Benchmark for La3InS6 (P21212)

Density
- experiment: 5.1 g/cm³ (La3InS6 type, single crystal, X-ray density)
- calculated, DFT-r2SCAN: 4.93 g/cm³

Volume
- experiment: 24.05 Å³/atom (diffraction)
- calculated, DFT-r2SCAN: 24.36 Å³/atom